Calculated properties

1. intermetallic TaNbMo₆ (P4/mmm), +2% biaxial strain in (100), no Poisson relaxation: r²SCAN (remark: without LO-TO splitting) highest phonon wavenumber at q = 0 (without LO–TO splitting) 242 cm^-1
2. scandium indium aluminum nitride ScInAl₂N₄ (C2/m), +0.8% (100) biaxial strain: PET-OMat-S (machine-learned potential) energy relative to the unstrained structure 1.917 meV per atom, average in-plane stress (tensile positive) 3.702 GPa
3. scandium rhodium nickel boride ScRh₂NiB (P4/mmm), -3% (110) biaxial strain: MACE-MPA-0 (machine-learned potential) softest optical mode frequency at q = 0 (negative if unstable) 71.36 cm^-1
4. TaNbC2 (P-6): WC cell volume per atom 12.0 Å³/atom
5. Hg₄SnS₄Te (R3m): optB86b-vdW computed band-gap energy 0.00 eV
6. intermetallic MnCoPtNi (Pmmm): HSE06 electronic density of states near the Fermi level (within about 0.2 eV) 0.257 states/eV per atom, spin polarisation in the vicinity of the Fermi level -37.83 %, G_Hill 68.35 GPa, Young's modulus (Voigt–Reuss–Hill average) 177.6 GPa, largest local magnetic moment (spin contribution) 4.223 μ_B, Poisson's ratio from the Hill-averaged bulk and shear moduli 0.299
7. aluminum selenide Al₂Se₅ (I4/m): HSE06 computed minimum direct energy gap 2.555 eV
8. scandium lanthanum oxide ScLaO₃ (C2/c): r²SCAN cell volume per atom 13.3 Å³/atom; vs observed: ScLaO3 (Pnma): volume 13.31 Å³/atom (diffraction)
9. NbTi3Ge2 (I4mm): PBEsol elastic modulus C33 311.9 GPa, elastic modulus C44 70.02 GPa, Poisson's ratio from the Hill-averaged bulk and shear moduli 0.317, polycrystalline P-wave velocity 5.965 km s⁻¹, polycrystalline shear wave velocity 3.087 km s⁻¹, θ_D^el 409.6 K
10. thallium copper oxide TlCu₃O₂ (P2), at 20 GPa: r²SCAN cell volume per atom 11.8 Å³/atom
11. Ga₃Al₃P₅As (P3m1): rSCAN (remark: doubtful: it includes the strain energy of another functional's geometry) enthalpy of formation -0.61 eV/atom
12. hafnium palladium germanide HfPdGe (F4̄3m): HSE06 computed band-gap energy 0.84 eV
13. intermetallic InZn (I4₁/amd), fixed InSn cell: HSE06 computed band-gap energy 0.00 eV
14. titanium molybdenum germanide Ti₂MoGe₂ (C2/m): r²SCAN+SOC electronic density of states near the Fermi level (within about 0.2 eV) 0.620 states/eV per atom
15. Pd3PtSi2 (I-42d): MACE-MPA-0 (machine-learned potential) bulk modulus B 151 GPa
16. intermetallic Ti₂PtAl₃ (P3m1): SevenNet-0 (machine-learned potential) (remark: without LO-TO splitting) highest phonon wavenumber at q = 0 (without LO–TO splitting) 380 cm^-1
17. Ca2PbSb2 (Immm): optB86b-vdW electronic density of states near the Fermi level (within about 0.2 eV) 0.382 states/eV per atom
18. Ca2Ag2SeTeF2 (P4mm), on the lattice of Sr2Ag2SeTeF2: PBEsol (remark: without LO-TO splitting) highest phonon wavenumber at q = 0 (without LO–TO splitting) 252 cm^-1
19. zinc cadmium antimonide ZnCdSb₄ (Pc): r²SCAN cell volume per atom 33.5 Å³/atom
20. strontium zinc oxide Sr₃ZnO (Pm3̄m): PBEsol elastic modulus C12 27.98 GPa, elastic modulus C44 28.09 GPa, Poisson's ratio from the Hill-averaged bulk and shear moduli 0.264, polycrystalline P-wave velocity 3.893 km s⁻¹, polycrystalline shear wave velocity 2.204 km s⁻¹, θ_D^el 242.4 K
21. Cu3Au-type Mn₃Ge: HSE06 (remark: doubtful) enthalpy of formation 0.02 eV/atom
22. intermetallic Pd₂AgAu (P2/m): EAM (force field) cell volume per atom 15.7 Å³/atom
23. SrGa2O4 (C2): MACE-MPA-0 (machine-learned potential) G_Hill 32.17 GPa, Young's modulus (Voigt–Reuss–Hill average) 81.97 GPa, Poisson's ratio from the Hill-averaged bulk and shear moduli 0.274, polycrystalline P-wave velocity 4.780 km s⁻¹, polycrystalline shear wave velocity 2.667 km s⁻¹, θ_D^el 356.4 K
24. intermetallic Co₄NbV₃ (I4/mmm): HSE06 enthalpy of formation 0.27 eV/atom
25. KIBr₂ (P6₃/mmc): PBEsol enthalpy of formation -1.09 eV/atom
26. MoSnO4 (P213): DD-RSH-CAM computed band-gap energy 5.39 eV
27. LaTaN2O (Ima2): DD-r²SCANH computed minimum direct energy gap 2.203 eV; vs observed: LaTaN2O (alloy, Imma): band gap 2.0 eV (optical measurement)
28. BaCdOPo (P63mc): AM05 (remark: doubtful) polarization-averaged long-wavelength refractive index 3.043
29. MgZn5S4Te2 (P3m1): PBEsol enthalpy of formation -0.66 eV/atom
30. Na2AgTlBr6 (R3): PBEsol electron effective mass 0.38 m_e
31. rubidium lithium bromide RbLiBr₂ (Immm), at 6 GPa: r²SCAN cell volume per atom 25.5 Å³/atom; vs observed: RbLiBr2 (Cmcm) at ambient pressure: volume 31.56 Å³/atom (diffraction)
32. calcium tin lead selenide Ca₃Sn₂PbSe₆ (C2/m): r²SCAN (remark: doubtful: the gap is so narrow that the bands may be inverted) electron effective mass 0.08 m_e